DFT results

r2SCAN predicts that OsO2 in Pa-3 has a volume per atom of 9.7 Å^3/atom. As measured, OsO2 (P42/mnm) has a volume of 10.75 Å³/atom (diffraction).